DFT results

Formula & Space group & System & Functional & Remark & Result & experiment \\
\hline
Pt$_{2}$YZr & #123 & - & SCAN+rVV10 & - & average DOS within approximately ±0.2 eV of the Fermi level 0.762 states/eV per atom; average Fermi velocity 5.006 10⁵ m/s & - \\
ZrO$_{2}$ (zirconia) & #61 & - & HSE06@PBE & - & calculated lowest direct band-gap energy E$_{dir}$ 5.791 eV & ZrO2 (monoclinic, P21/c): smallest direct gap = 5.3 eV (electron energy loss spectroscopy) \\
Bi$_{2}$LaSi & #123 & - & PET-OMat-S (machine-learned potential) & - & elastic modulus C$_{44}$ 18.99 GPa; polycrystalline Poisson's ratio ν (Hill average) 0.366; longitudinal acoustic velocity (polycrystalline average) 2.952 km/s; polycrystalline transverse sound velocity 1.358 km/s; Debye temperature from elastic constants 149.9 K & - \\
LiOTl & #186 & - & r²SCAN & - & m$_{e}$* 0.29 m_0 & - \\
CaLaMg$_{6}$ & #187 & - & r²SCAN & - & average DOS within approximately ±0.2 eV of the Fermi level 0.804 states/eV per atom; elastic modulus C$_{11}$ 35.12 GPa; elastic modulus C$_{12}$ 41.73 GPa; elastic modulus C$_{13}$ 18.38 GPa; elastic modulus C$_{33}$ 73.40 GPa; elastic modulus C$_{44}$ 15.27 GPa & - \\
Nb5Pb & Cmmm & - & PET-MAD-S 1.6 (machine-learned potential) & - & volume per atom 19.0 A^3/atom & - \\
Al4ZrGeO10 & Amm2 & - & rigid-ion Morse (force field) & - & K$_{0}$ 212 GPa & - \\
PbAg2C2O6 & P-3 & on the lattice of CaAg2C2O6 & rev-vdW-DF2 & - & calculated lowest direct band-gap energy E$_{dir}$ 2.752 eV & - \\
K4InBrCl4 & Cm & -1.2% biaxial strain in the (001) plane & r²SCAN & doubtful & m$_{e}$* 0.63 m_0 & - \\
cubic perovskite cesium manganese chloride & - & (001) in-plane biaxial strain of +3% & GGA-PBEsol & - & density ρ 3.749 g/cm^3; mean NN distance 2.722 Å; min. Cl–1NN distance 2.449 Å; distance from Cl to its farthest first-shell neighbor 2.579 Å; relative change in the (001) interplanar spacing -2.162 % & unstrained CsMnCl3 (CsMnCl3 I (rhombohedral, 9-layer), R-3m): density = 3.48 g/cm³ (immersion) \\
C$_{5}$H$_{11}$NO$_{2}$ & #14 & P = 2 GPa & MGGAC & doubtful & harmonic average of the effective mass of holes over crystal directions 3.640 m_0 & - \\
Ir$_{3}$Ru$_{3}$W$_{2}$ & #164 & - & HSE & - & average DOS within approximately ±0.4 eV of the Fermi level 0.330 states/eV per atom; isotropic shear modulus μ (Hill approximation) 237.0 GPa; VRH Young's modulus 589.1 GPa; elastic modulus C$_{11}$ 712.7 GPa; elastic modulus C$_{12}$ 216.7 GPa; elastic modulus C$_{13}$ 200.3 GPa & - \\
Pd$_{3}$Pt$_{5}$ & #166 & - & BEEF-vdW & - & volume per atom 15.8 A^3/atom & - \\
CuPd$_{2}$Pt$_{2}$ & #63 & - & SevenNet-0 (machine-learned potential) & without LO-TO splitting & top zone-centre optical mode 197 cm^-1 & - \\
C$_{34}$H$_{24}$Te$_{2}$ & #15 & - & r2SCAN+D3(BJ) & - & harmonic average of the effective mass of holes over crystal directions 1.114 m_0 & - \\
BeHg$_{4}$Se$_{5}$ & #82 & (100) in-plane biaxial strain of +0.8% & HSE & - & calculated E$_{g}$ 0.54 eV & - \\